First-principles data

| crystal | space group | case | theory | remark | result | experiment |
|---|---|---|---|---|---|---|
| Pb₇SSe₅Te | R3m | - | SCAN+rVV10 | doubtful: it includes the strain energy of another functional's geometry | formation enthalpy -0.5 eV atom⁻¹ | - |
| Sr₈SnPbO₁₂ | R3̄ | +2% strain along the [112̄0] axis, no transverse cell relaxation | HSE06 | - | computed electronic band gap 3.6 eV | - |
| ilmenite-type zinc metagermanate | - | -1.5% isotropic strain within the (112̄0) plane | r²SCAN | - | V/N 10 Å³ per atom | - |
| Ni2AgCu5 | C2/m | +1% biaxial strain in the (010) plane | r²SCAN | doubtful | total energy per atom referenced to zero strain 1.945 meV atom⁻¹; mean in-plane stress σ_∥ (positive = tensile) 2.634 GPa | - |
| Nd₃Pt₂In₃ | P6̄2m | - | PBEsol | - | density 10.11 g/cm^3; mean nearest-neighbour (NN) spacing 2.991 Å; lattice parameter along the a axis 7.680 Å; lattice constant c 3.753 Å; avg. NN distance at the Nd site (4 neighbors) 2.970 Å | - |
| vanadium(III) bromide | C2/m | non-spin-polarized | HSE06+D3(BJ) | - | energy relative to the solution obtained from ferromagnetic initial spins 1574 meV per V atom | - |
| MnSe | P63/mmc | spins 90° spiral | HSE06 | - | total magnetic moment per atom 0.0 μB per atom | - |
| Sr₂CN₂F₂ | P3̄m1 | - | PBEsol | - | effective mass of electrons 0.61 m_e | - |
| C6H3Cl3 | C2/c | -0.8% biaxial strain in the (001) plane | HSE06+D3 | - | V/N 15 Å³ per atom | - |
| Fe₄Si₃Ge₃ | C222 | +1.5% uniaxial strain parallel to [001] | r²SCAN | - | lattice parameter along the a axis 7.580 Å; b-axis length 7.612 Å; lattice constant c 8.763 Å; density 6.904 g/cm^3; mean nearest-neighbour (NN) spacing 2.261 Å; d_min(Fe–first shell) 2.238 Å | - |
| Sn₃PbTe₄ | Pm3̄m | under an applied pressure of 6 GPa | PBEsol | - | V/N 29 Å³ per atom | - |
| MnC₂N₂S₂ | C2/m | collinear up-up-down state | LDA+U | - | total magnetic moment per atom 0.2 μB per atom | - |
| B₂S₂O₉ | C2 | - | HSE06+BSE | - | binding energy E_b of the lowest-energy direct exciton 2.280 eV; lowest optically allowed excitonic transition energy 7.227 eV; index of refraction at 589 nm (excitons included) 1.656 | - |
| C₂₈H₁₆N₂ | C2/c | - | HSE06+D3(BJ) | doubtful: the cell isn't fully relaxed | V/N 10 Å³ per atom | volume = 10.38 Å³/atom (190 K, diffraction) |
| wurtzite cadmium(II) oxide | P6₃mc | starting from the wurtzite structure | r²SCAN | - | bulk modulus K 101 GPa | CdO (Fm-3m): bulk modulus = 140 GPa |
| Co₄N₃ | I4/mmm | - | PBEsol | doubtful | formation enthalpy 0.1 eV atom⁻¹ | - |
| AlGa₃S₄Br₄ | Cm | - | EV93 | - | mean clamped-ion dielectric constant 3.962; isotropically averaged refractive index n(λ → ∞) 1.990 | - |
| Ni₆SiGe | P4/mmm | -2% uniaxial strain parallel to [100] | r²SCAN | - | total energy per atom referenced to zero strain 2.978 meV atom⁻¹; uniaxial tensile stress (negative in compression) -4.157 GPa | - |
| LaZnGe | P6₃/mmc | - | optB86b-vdW | - | electronic density of states near the Fermi level (within about 0.2 eV) 0.742 states/eV per atom | - |
| In6O | R-3m | - | LDA | doubtful: it includes the strain energy of another functional's geometry | formation enthalpy -0.2 eV atom⁻¹ | - |
| CaMnF₆ | R3̄ | - | PBEsol | - | total magnetic moment per atom 0.4 μB per atom | - |
| BeZnSeTe | R3m | - | WC | - | formation enthalpy -0.5 eV atom⁻¹ | - |
| Cu3Ga | Pm-3m | - | r²SCAN | - | V/N 12 Å³ per atom | - |
| CoNi₇B₄ | Cmm2 | - | PET-OMat-S (machine-learned potential) | - | V/N 9 Å³ per atom | - |
| TiIn2AlO6 | R3 | -1% biaxial strain in the (0001) plane | LAK | - | electronic density of states near the Fermi level (within about 0.2 eV) 0.454 states/eV per atom; DOS spin polarization near E_F 96.09 %; largest single-site spin moment (m_max) 0.831 μB | - |
| karelianite (vanadium trioxide) | - | -0.5% isotropic strain within the (112̄0) plane | r²SCAN | - | total magnetic moment per atom 0.8 μB per atom | - |
| pyrochlore Y₂V₂O₇ | - | +0.75% isotropic strain within the (111) plane | r²SCAN | - | lattice parameter along the a axis 10.04 Å; density 5.143 g/cm^3; mean nearest-neighbour (NN) spacing 2.001 Å; d_min(Y–first shell) 2.172 Å; distance from Y to its farthest first-shell neighbor 2.180 Å; strain component in the direction normal to (111) -0.368 % | unstrained Y2V2O7 (Fd-3m): a = 10.014 Å (X-ray diffraction) |
| PbBeZn2Te4 | P3m1 | - | PBEsol | - | harmonic mean of the directional hole effective masses 0.327 m_e | - |
| gadolinium cuprate | I4/mmm | under an applied pressure of 8 GPa | PET-OMat-S (machine-learned potential) | - | V/N 12 Å³ per atom | Gd2CuO4 (I4/mmm) at ambient pressure: volume = 12.85 Å³/atom (diffraction) |
| Sr₂CuF₈ | C2/m | - | r²SCAN | - | formation enthalpy -2.9 eV atom⁻¹ | - |
| HfSi4C4Sn | Cm | +3% biaxial strain in the (001) plane, other dimensions held | PBEsol | - | total energy per atom referenced to zero strain 24.32 meV atom⁻¹; mean in-plane stress σ_∥ (positive = tensile) 9.001 GPa | - |
| Ti₃Pt₃Ge₂Si | Imm2 | ε_biax = +1.6% in the (001) plane, all other strains zero | HSE06 | - | computed electronic band gap 1.6 eV | - |